Q: What does GGA-PBEsol give for NaLaMn2O6 (P4/mmm) (-1.6% uniaxial strain along [110]) (remark: not the ground state)?
A: The mean atomic volume is 10.6 Å³/atom.

Measurements on SrAl4O7 (C2/c) find a volume of 13.03 Å³/atom (diffraction).
Task: estimate the CHGNet 0.3.0 (machine-learned potential) result for SrAl4O7 (C2/c, monoclinic).
Answer: mean atomic volume 13.5 Å³/atom